strontium disulfide in #140 (external pressure of 3 GPa) was studied in HSE12, where its computed smallest direct gap equals 3.219 eV. Experimentally, unstrained CuAlBr4 (P-42c) has an optical gap of 4.39 eV (powder, diffuse reflectance onset). copper(I) tetrabromoaluminate in #82 (fixed CuAlCl₄ cell) was studied in r2SCAN, where its computed smallest direct gap equals 3.180 eV. Within mBEEF, BiFrBr₆ in #148 ((11-20) plane strained biaxially by +2.25%, remaining dimensions unchanged) is found to have a computed smallest direct gap of 0.735 eV. CdCaSe₂ in #166 was studied in EV93, where its computed smallest direct gap equals 2.301 eV. Within MS0, ordered Cs₁.₂₅K₀.₇₅S₀.₅Se₀.₅ in #8 (ε_[100] = +1.2%, uniaxial) is found to have a computed smallest direct gap of 2.579 eV. AgRbI₂O₆ in #6 was studied in r2SCAN, where its computed smallest direct gap equals 2.883 eV. Within HSE06, HfZrGe2O8 in I-4m2 is found to have a computed smallest direct gap of 6.305 eV. AgYCaTe₃ in #63 was studied in HSE06, where its computed smallest direct gap equals 1.641 eV. ordered In₀.₂₅Al₀.₇₅S in #186 was studied in MS2, where its computed smallest direct gap equals 2.690 eV. ordered SnS₁.₅Te₀.₅ in #164 ((0001) plane strained biaxially by +1%, remaining dimensions unchanged) was studied in LDA, where its computed smallest direct gap equals 0.538 eV. Within HSE06, NaBrF2 in P63/mmc is found to have a computed smallest direct gap of 3.288 eV. Within r2SCAN+rVV10, TaBiPbBaO₆ in #8 is found to have a computed smallest direct gap of 2.807 eV. PbZnBeTe₃ in #9 (fixed BeZnCdTe₃ cell) was studied in PBEsol, where its computed smallest direct gap equals 0.893 eV. AlYN₂ in #156 (ε_[1-100] = -3%, uniaxial) was studied in LDA, where its computed smallest direct gap equals 2.549 eV. Measurements on Cd0.75Zn0.25O (alloy, Fm-3m) find an optical gap of 2.8 eV. Within r2SCANh, ordered Cd₀.₇₅Zn₀.₂₅O in #215 is found to have a computed smallest direct gap of 0.951 eV. Al₂GaAs₂Sb in #119 (ε_[100] = +1.5%, uniaxial) was studied in TASK, where its computed smallest direct gap equals 1.846 eV. ScGaAlN3 in P3m1 was studied in WC, where its computed smallest direct gap equals 1.926 eV. Within HSE06, YVS4 in I41/a is found to have a computed smallest direct gap of 1.338 eV. CdZn2SeTeS in Cm was studied in HSE06, where its computed smallest direct gap equals 1.432 eV, its hole conductivity effective mass (directional harmonic mean) equals 0.359 m_0, its G_H equals 22.98 GPa, its modulus of elasticity (Hill average) equals 60.46 GPa, its Hill-averaged Poisson ratio equals 0.316 and its polycrystalline P-wave velocity equals 4.058 km s⁻¹. ClF in P21/c (at 1.5 GPa) was studied in r2SCAN+D3(BJ), where its computed smallest direct gap equals 2.318 eV. tellurium trioxide in #167 (biaxial ε_∥ = +0.8%, (10-10) plane) was studied in HSE06, where its computed smallest direct gap equals 2.809 eV. Sr₃SSe₂ in #164 was studied in GW (G₀W₀@HSE06), where its computed smallest direct gap equals 4.680 eV. tungsten trifluoride in #12 (biaxial ε_∥ = +1.6%, (001) plane) was studied in r2SCAN, where its computed smallest direct gap equals 0.687 eV. Within evGW0@r2SCAN, Al₂GaSb₃ in #20 is found to have a computed smallest direct gap of 1.523 eV. Within DD-r2SCANH, Zn₃CdMg₂O₆ in #156 (biaxial ε_∥ = -1.6%, (10-10) plane) is found to have a computed smallest direct gap of 4.104 eV. Within PBEsol, ScGaAl2N4 in Cmmm (at 12 GPa) is found to have a computed smallest direct gap of 2.191 eV. ordered Mg₀.₅Cd₀.₂₅Zn₀.₂₅Se in #160 was studied in MS0, where its computed smallest direct gap equals 1.790 eV. SrSn2Br5Cl in Cm (on the lattice of SrPb2Br5Cl) was studied in B1WC, where its computed smallest direct gap equals 3.689 eV. Within PBEsol, ordered Mg₀.₂₅Hg₀.₁₂₅Zn₀.₆₂₅Se in #156 (+3% [11-20] uniaxial strain, lateral dimensions fixed) is found to have a computed smallest direct gap of 0.431 eV. Measurements on CsI (Pm-3m) find a band gap of 6.2 eV. CsI in Fm-3m was studied in r2SCANh, where its computed smallest direct gap equals 4.999 eV. Within LDA, SnBi₁₂O₂₀ in #197 (ε_[111] = -2.4%, uniaxial) is found to have a computed smallest direct gap of 2.567 eV. In the lab, unstrained SiO2 (P42/mnm) shows an optical gap of 8.75 eV (single crystal, 290 K, optical absorption threshold). coesite (silicon dioxide) ((010) plane strained biaxially by +1%, remaining dimensions unchanged) was studied in B3LYP, where its computed smallest direct gap equals 8.074 eV.